First-principles data

At the r2SCAN+rVV10 level, monoclinic Ca$_2$BN in #12 shows a V/N of 19.6 Å³/atom.
According to r2SCAN, monoclinic Ti$_4$AlSn in #12 has a V/N of 17.4 Å³/atom.
At the r2SCAN level, orthorhombic LaCoGa in #62 shows a V/N of 20.1 Å³/atom.
At the r2SCAN level, tetragonal Sr$_2$PdPt$_3$Zn$_4$ in #115 shows a V/N of 19.4 Å³/atom.
At the r2SCAN level, cubic Rb$_2$KScH$_6$ in #225 shows a V/N of 19.0 Å³/atom.
At the r2SCAN level, Sr2Cu6Zn3 in R-3c shows a V/N of 17.1 Å³/atom.
At the r2SCAN level, cubic V$_6$FeGe in #200 shows a V/N of 12.9 Å³/atom.
According to r2SCAN, orthorhombic Ba$_6$RhPt$_2$ in #58 has a V/N of 43.3 Å³/atom.
According to r2SCAN, tetragonal La$_5$Sc$_4$Si$_4$ in #87 has a V/N of 26.6 Å³/atom.
At the r2SCAN+rVV10 level, monoclinic Cs3S6Tb2U in C2/m shows a V/N of 29.4 Å³/atom.
At the r2SCAN level, rhombohedral Sr$_2$MgSbO$_6$ in #148 shows a V/N of 12.8 Å³/atom.
According to r2SCAN, rhombohedral Mn$_3$Co$_3$Si$_2$ in #160 has a V/N of 11.2 Å³/atom.
According to r2SCAN+rVV10, monoclinic Sr$_3$S$_2$I$_2$ in #12 has a V/N of 35.4 Å³/atom.
According to r2SCAN+rVV10, monoclinic CuAl$_2$Cl$_8$ in #14 has a V/N of 25.3 Å³/atom. Measurements on it find a volume of 26.95 Å³/atom (293 K, diffraction).
At the r2SCAN level, rhombohedral In(OH)$_3$ in #148 shows a V/N of 9.1 Å³/atom.
According to r2SCAN, tetragonal Ba$_2$Mg$_4$Ge$_3$Si in #115 has a V/N of 24.6 Å³/atom.